{"compound": "ordered Mg0.5Zn0.5O", "space_group": "Pmma", "method": "HSE", "calculated minimum direct energy gap [eV]": 4.583, "measured": "Mg0.5Zn0.5O (alloy, P63mc): band gap 4.5 eV (film)"}
{"compound": "AlGa2AsSe3", "space_group": "Cm", "system": "(010) slab, 3.9 Å thin film", "method": "HSE", "calculated minimum direct energy gap [eV]": 3.478}
{"compound": "Zn2Cd3S2Te3", "space_group": "Imm2", "method": "r²SCAN", "calculated minimum direct energy gap [eV]": 1.129}
{"compound": "NbLuSr2O6", "space_group": "P21/c", "system": "(010) slab, 11.6 Å thin film", "method": "HSE", "calculated minimum direct energy gap [eV]": 4.544}
{"compound": "RhAl3S6", "space_group": "R-3", "system": "(11-20) surface, 6.0 Å film", "method": "HSE", "calculated minimum direct energy gap [eV]": 1.385}
{"compound": "Mg2SrAs2", "space_group": "P-3m1", "system": "(11-20) slab, 17.6 Å thin film", "method": "GGA-PBEsol", "calculated minimum direct energy gap [eV]": 1.237}
{"compound": "Cu2AlBSe4", "space_group": "I-4", "system": "(100) surface, 10.8 Å film", "method": "HSE", "calculated minimum direct energy gap [eV]": 1.426}
{"compound": "Ga4NP2As", "space_group": "Cm", "method": "HSE12", "calculated minimum direct energy gap [eV]": 0.714}
{"compound": "TlRbI2", "space_group": "R3m", "system": "(11-20) slab, 14.7 Å thin film", "method": "HSE", "calculated minimum direct energy gap [eV]": 3.677}
{"compound": "Li2PtH6 (lithium hexahydridoplatinate(IV))", "space_group": "Fm-3m", "method": "WC", "calculated minimum direct energy gap [eV]": 4.497}
{"compound": "tetragonal barium molybdate", "system": "(001) slab, 12.6 Å thin film", "method": "HSE", "calculated minimum direct energy gap [eV]": 5.613, "measured": "bulk BaMoO4 (scheelite, I41/a): optical gap 4.3 eV (powder, solid-state synthesis at 900 C, crystallite size 154 nm, UV-Vis absorption)"}
{"compound": "Pd3PtSe8", "space_group": "C2/m", "system": "freestanding sheet, 1L nanosheet", "method": "r²SCAN", "calculated minimum direct energy gap [eV]": 1.227}
{"compound": "ordered SrS0.8Se0.2", "space_group": "C2/m", "system": "(100) slab, 12.3 Å thin film", "method": "LDA", "calculated minimum direct energy gap [eV]": 1.170}
{"compound": "Li4SeO5", "space_group": "C2/c", "system": "(001) surface, 15.5 Å film", "method": "HSE12s", "calculated minimum direct energy gap [eV]": 5.464}
{"compound": "Sb6SSe3Te5", "space_group": "Cm", "system": "freestanding sheet, 1L nanosheet", "method": "HISS", "calculated minimum direct energy gap [eV]": 1.339}
{"compound": "RbCaCl3 (rubidium calcium chloride)", "space_group": "I4/mcm", "system": "(100) slab, 7.4 Å thin film", "method": "HSE", "calculated minimum direct energy gap [eV]": 6.210}